We ran r2SCAN meta-GGA on NiCu<sub>3</sub>(112) surface (Cmmm) and found that its workfunction is 4.74 eV.
We ran HSE06 hybrid DFT on Rb<sub>2</sub>TiO<sub>3</sub> (Cmce) and found that its static k value is 8.6.
When Y<sub>2</sub>AuSn (Amm2) is calculated with DFT (PBEsol), the calculated E<sub>g</sub> is 0.00 eV.
We ran r²SCAN+D4 on Ti3Te2 (I4/mmm) and found that its V/N is 22.3 Å^3/atom.
We ran r2SCAN meta-GGA on Ti<sub>3</sub>H<sub>4</sub> (Fd-3m) and found that its G is 66 GPa and its Young's modulus E is 171 GPa.
When Bi<sub>14</sub>MoO<sub>24</sub> (P1) (gap: HSE06, wavelength: 589, thickness: 500) is calculated with r²SCAN with independent particles and HSE06's gap, where absorption reaches 1 per μm (remark: by direct transitions alone, 0.16 eV above the indirect gap), the E(α = 1 μm⁻¹) is 4.04 eV.
When SrO<sub>2</sub>(201) surface (Immm) is calculated with r2SCAN meta-GGA, the IP is 3.97 eV.
When Ho<sub>10</sub>Tl<sub>3</sub>Bi<sub>3</sub> (P-62m) is calculated with r²SCAN+rVV10, the bulk modulus B<sub>0</sub> is 68 GPa.
When KMg<sub>5</sub>Ga<sub>3</sub> (Cmcm) is calculated with r2SCAN meta-GGA, the heat of formation is -0.08 eV per atom.
When Ga<sub>2</sub>SiO<sub>5</sub> (I4<sub>1</sub>/amd) (temperature: 300, grain: 20) is calculated with Boltzmann equation in PET-MAD, on a structure that the potential relaxed and DFT didn't, the off-diagonal share of the lattice thermal conductivity at 300 K in an MLIP-based BTE calculation is 5.95 %, the τ<sub>4ph</sub>⁻¹/τ<sub>tot</sub>⁻¹ for heat-carrying phonons at T = 300 K (machine-learned potential, Boltzmann equation) is 6.1 %, the phonon mean free path at which the normalized cumulative κ<sub>L</sub> reaches 0.5 (BTE with an MLFF, T = 300 K) is 21.1 nm, the κ<sub>ph</sub>(300 K) along a from Boltzmann transport with a machine-learned force field is 13.34 W/(m K), the κ<sub>L</sub> along b at 300 K (BTE, MLIP) is 13.34 W/(m K) and the MLIP-based BTE lattice thermal conductivity along c at 300 K is 5.83 W/(m K).
When MgAu<sub>2</sub>O<sub>4</sub> (I4<sub>1</sub>/amd) is calculated with r²SCAN+U, the mass density is 7.91 g/cm^3 and the decomposition energy ΔE<sub>d</sub> (compound minus competing phases) is 69 meV per atom.
When Ga2BiAs (I-42d) is calculated with r²SCAN+rVV10, the phonon mean-free-path at a normalised accumulated thermal conductivity of 0.5 at 300 K (Peierls–Boltzmann equation, r²SCAN) is 307.5 nm and the four-phonon (4ph) share of scattering among the phonons responsible for heat transport at 300 K from the Peierls–Boltzmann equation in r2SCAN is 10.2 %.
When hollandite KIr<sub>4</sub>O<sub>8</sub> (I4/m) is calculated with r2SCAN meta-GGA, the heat of formation is -1.00 eV per atom.
When CuBS<sub>2</sub> (I-42d) is calculated with r2SCAN meta-GGA, the V/N is 14.1 Å^3/atom.
We ran G0W0 with spin-orbit coupling on Sr<sub>2</sub>HfO<sub>4</sub> (P4<sub>2</sub>/ncm) and found that its calculated E<sub>g</sub> is 6.19 eV.
When HoFe4Ge2 (No. 136) is calculated with r2SCAN meta-GGA, the V/N is 15.1 Å^3/atom.
We ran HSE06 with spin-orbit coupling on BeHCl (Cmc2<sub>1</sub>) and found that its difference between the direct and fundamental band gaps (HSE06+SOC) is 0.23 eV and its E<sub>g</sub>(HSE06) − E<sub>g</sub>(HSE06+SOC) is 0.00 eV.
We ran an independent-particle absorption spectrum (r²SCAN+rVV10, shifted to HSE06's gap) on Sb<sub>4</sub>Se<sub>3</sub>S<sub>3</sub> (P2<sub>1</sub>/m) and found that its theoretical maximum solar cell efficiency for a film 30 nm thick is 12.4 %, its calculated optical absorption edge minus bandgap is 0.15 eV, its refractive-index anisotropy at 589 nm is 1.013 and its optical constant n at 589 nm is 4.52.
When Sm5Ir2Bi (I4/mcm) is calculated with r2SCAN meta-GGA, the mass density is 10.24 g/cm^3, the decomposition energy ΔE<sub>d</sub> (compound minus competing phases) is 26 meV per atom and the electronic DOS g(E<sub>F</sub>) is 0.74 per eV per atom.
When Ba<sub>4</sub>SrO<sub>5</sub> (I4/m) is calculated with r2SCAN meta-GGA, the bulk modulus B<sub>0</sub> is 78 GPa.
We ran r²SCAN with the gap of HSE06, with independent particles on PbTi(BO<sub>3</sub>)<sub>2</sub> (R-3) and found that its largest principal value of the long-wavelength refractive index n<sub>∞</sub> is 2.10 and its E<sub>0</sub> (Wemple-DiDomenico model) is 7.7 eV.
We ran r2SCAN meta-GGA on Y2CH (R-3m) and found that its magnetic moment per atom is 0.11 Bohr magnetons per atom.
When AgMgInSe3 (Cm) is calculated with Boltzmann equation in r²SCAN+rVV10, the off-diagonal share of the lattice thermal conductivity at 300 K from r2SCAN Boltzmann transport is 7.27 %, the r2SCAN Boltzmann-transport lattice thermal conductivity anisotropy (highest/lowest direction) at 300 K is 1.58, the lowest directional κ<sub>L</sub> at 300 K (r2SCAN, phonon BTE) is 0.95 W/(m K), the average phonon linewidth-to-frequency ratio at 300 K from the Boltzmann transport equation with r2SCAN is 4.69 %, the lattice thermal conductivity (κ<sub>xx</sub> + κ<sub>yy</sub> + κ<sub>zz</sub>)/3 at 300 K (r2SCAN, BTE) is 1.17 W/(m K) and the average lattice thermal conductivity at 300 K for a grain size of 20 nm (r2SCAN+rVV10) is 0.639 W/(m K).
We ran r²SCAN+rVV10 on Li<sub>6</sub>Si<sub>2</sub>O<sub>7</sub> (P-42<sub>1</sub>m) and found that its V/N is 9.4 Å^3/atom. As measured, it has a volume of 9.68 Å³/atom (diffraction).
We ran r2SCAN meta-GGA on Zn<sub>3</sub>In<sub>2</sub>Te<sub>6</sub> (R3) and found that its aa component of the lattice thermal conductivity tensor at 300 K (BTE with r2SCAN force constants) is 3.07 W/(m K), its lattice thermal conductivity along the b axis at 300 K (BTE, r2SCAN) is 3.07 W/(m K), its lattice thermal conductivity κ<sub>L</sub> in the c direction at 300 K from the phonon BTE with the r2SCAN functional is 3.04 W/(m K), its phonon mean-free-path at a normalised accumulated thermal conductivity of 0.5 at 300 K (Peierls–Boltzmann equation, r²SCAN) is 92.5 nm, its r2SCAN-BTE orientationally averaged lattice thermal conductivity at 300 K in the isotopically pure limit is 3.09 W/(m K) and its four-phonon (4ph) share of scattering among the phonons responsible for heat transport at 300 K from the Peierls–Boltzmann equation in r2SCAN is 8.8 %.
When Ba<sub>3</sub>Ag<sub>3</sub>Cd<sub>8</sub>(001) surface (Immm) is calculated with r2SCAN meta-GGA, the workfunction is 2.70 eV.
When Li<sub>2</sub>HfAs<sub>2</sub> (P-3m1) is calculated with r²SCAN+rVV10, the mass density is 6.26 g/cm^3, the decomposition energy ΔE<sub>d</sub> (compound minus competing phases) is -38 meV per atom, the cohesive energy is 4.19 eV per atom and the electronic DOS g(E<sub>F</sub>) is 0.05 per eV per atom.
We ran r²SCAN+rVV10 on Mg<sub>3</sub>Ga<sub>2</sub>Se<sub>6</sub>(11-20) surface (R3) and found that its surface formation energy is 0.52 J/m2.
When ScTi<sub>4</sub>N<sub>6</sub> (Cmcm) is calculated with r2SCAN meta-GGA, the bulk modulus B<sub>0</sub> is 245 GPa.
When YPdGa (Pnma) is calculated with r²SCAN with spin-orbit coupling, the E<sub>inv</sub> (r2SCAN, negative for inverted bands) is -1.23 eV.
When Au<sub>2</sub>ZnAl<sub>2</sub> (Pmmn) is calculated with r2SCAN meta-GGA, the heat of formation is -0.36 eV per atom.
We ran r2SCAN meta-GGA on Li<sub>3</sub>Cu<sub>4</sub>Al<sub>2</sub> (P-3m1) and found that its bulk modulus B<sub>0</sub> is 80 GPa.